Computed values

Crystal & Space group & Case & measured & Method & Remark & Result \\
\hline
FeMn$_{2}$Te$_{3}$ & R32, #155 & biaxially strained by -2.25% in the (0001) plane, cell otherwise fixed & - & DFT (PBE) & - & density of states within about 0.4 eV of the Fermi energy 1.033 states/eV per atom; spin polarization ratio near the Fermi energy -39.72 %; max. atomic spin moment m$_{s}$ 3.472 μ_B; average of the two in-plane principal stresses (tension taken as positive) -2.881 GPa \\
HfTi2MoSi8 & Pm & - & - & DFT (PBEsol) & - & density of states within about 0.4 eV of the Fermi energy 0.441 states/eV per atom \\
HfO$_{6}$Si$_{2}$ & C222, #21 & - & - & DFT (PBEsol) & - & formation energy -2.97 eV atom⁻¹ \\
CrBr2 & C2/m & - & - & rVV10 & not the ground state & volume per atom 27.1 Å³ per atom \\
HfN$_{3}$TaZr & P3m1, #156 & - & - & DFT (PBE) & - & density of states within about 0.2 eV of the Fermi energy 0.368 states/eV per atom \\
Mo$_{2}$Nb$_{2}$S$_{3}$Se$_{5}$ & P3m1, #156 & - & - & optB86b-vdW & doubtful & density of states within about 0.4 eV of the Fermi energy 0.374 states/eV per atom \\
PtZnZr$_{4}$ & C2/m, #12 & - & - & DFT (PBE) & - & density of states within about 0.2 eV of the Fermi energy 0.695 states/eV per atom \\
Ge1 Nb1 Si3 Ti3 & Pm & - & - & DFT (r2SCAN) & - & density of states within about 0.2 eV of the Fermi energy 0.526 states/eV per atom \\
AlInN$_{2}$ & Pmc2$_{1}$, #26 & (001) in-plane biaxial strain of +1.6% & - & PET-OMat-S (machine-learned potential) & - & E(ε) − E(0) 6.519 meV atom⁻¹; average of the two in-plane principal stresses (tension taken as positive) 4.835 GPa \\
Al$_{3}$GaO$_{6}$ & R3, #146 & - & - & MACE-MPA-0 (machine-learned potential) & without LO-TO splitting & top zone-centre optical mode 708 cm^-1 \\
zinc-blende gallium(III) antimonide & - & - & bulk modulus = 56 GPa (zincblende) & RPBE+D3 & - & K$_{0}$ 48 GPa \\
TaTe2 & - & sheet & - & DFT (LDA) & - & density of states within about 0.2 eV of the Fermi energy 1.011 states/eV per atom \\
GeNi$_{3}$RuSi$_{3}$ & Pm, #6 & - & - & MACE-MPA-0 (machine-learned potential) & without LO-TO splitting & top zone-centre optical mode 382 cm^-1 \\
CdLaLiP$_{2}$ & Pmmm, #47 & - & - & DFT (PBE) & - & formation energy -0.78 eV atom⁻¹ \\
β-cobalt monoaluminide & - & - & - & RPBE & - & volume per atom 11.8 Å³ per atom \\
FeSe & - & sheet & - & DFT (LDA) & doubtful & calculated bandgap energy 0.00 eV \\
La$_{2}$MnO$_{6}$V & P4/mmm, #123 & - & - & vdW-DF-cx & - & net spin moment 0.48 μB/atom \\
ZrW2MoN4 & P3m1 & - & - & DFT (r2SCAN) & - & density of states within about 0.2 eV of the Fermi energy 0.351 states/eV per atom \\
D023 zirconium trialuminide & - & (001) in-plane biaxial strain of +4.5% & unstrained ZrAl3 (I4/mmm): volume = 17.34 Å³/atom (diffraction) & DFT (PBE) & - & volume per atom 18.7 Å³ per atom \\
A15 Cr$_{3}$Pt & - & starting from the Pm-3n structure & - & TPSS & - & density of states within about 0.2 eV of the Fermi energy 1.466 states/eV per atom \\
KO$_{2}$Sc & R-3m, #166 & (0001) in-plane biaxial strain of -0.8% & - & DFT (PBE) & without LO-TO splitting & top zone-centre optical mode 515 cm^-1 \\
CoF$_{5}$V & C2/c, #15 & - & - & DFT (r2SCAN) & - & max. atomic spin moment m$_{s}$ 2.780 μ_B \\
InAlO3 & - & sheet & - & PBEsol+SOC & doubtful & ionization potential 7.99 eV \\
Al$_{8}$Dy$_{6}$Fe$_{7}$Ga$_{8}$ & I4/mmm, #139 & - & - & DFT (PBE) & 4f levels left out & calculated E$_{CBM}$ − E$_{VBM}$ over the mesh k-points only (may exceed the true E$_{g}$, taken as 0 if below 0.1 eV) 0.00 eV \\
cuprostibite (dicopper antimonide) & - & - & a = 4.001, c = 6.103 Å (295 K, powder XRD), density = 8.339 g/cm³ & DFT (PBEsol) & - & a-axis lattice constant 3.959 Å; lattice parameter c 6.049 Å; D$_{calc}$ 8.716 g/cm^3; mean NN distance 2.569 Å \\
Br$_{2}$Sb$_{2}$TiZr & - & isolated sheet, in the ZrTiAs$_{2}$Br$_{2}$ lattice & - & revPBE & - & workfunction 4.60 eV \\
Cd$_{2}$MgSe$_{6}$Zn$_{3}$ & P31m, #157 & uniaxially strained by -1.2% along [1-100] & - & mBJ & - & calculated bandgap energy 2.62 eV \\
Co$_{2}$CuNi & Pmm2, #25 & (001) in-plane biaxial strain of -2.4% & - & DFT (PBE) & - & density of states within about 0.2 eV of the Fermi energy 1.004 states/eV per atom; mean carrier speed at the Fermi energy 2.627 10⁵ m/s; spin polarization ratio near the Fermi energy -68.09 %; max. atomic spin moment m$_{s}$ 1.643 μ_B \\
Co$_{2}$NiPtSi$_{8}$ & C2/m, #12 & - & - & DFT (LDA) & doubtful: it includes the strain energy of another functional's geometry & formation energy -0.56 eV atom⁻¹ \\
TiNbO4 & I-4m2 & -0.75% uniaxial strain along [100] & - & DFT (PBE) & - & net spin moment 0.11 μB/atom \\
CuSi$_{2}$Zn & Pmn2$_{1}$, #31 & - & - & rSCAN & doubtful: it includes the strain energy of another functional's geometry & formation energy 0.29 eV atom⁻¹ \\
LaScO3 & C2/m & -1.5% biaxial strain in the (100) plane & unstrained LaScO3 (Pnma): volume = 13.31 Å³/atom (diffraction) & DFT (r2SCAN) & - & volume per atom 16.0 Å³ per atom \\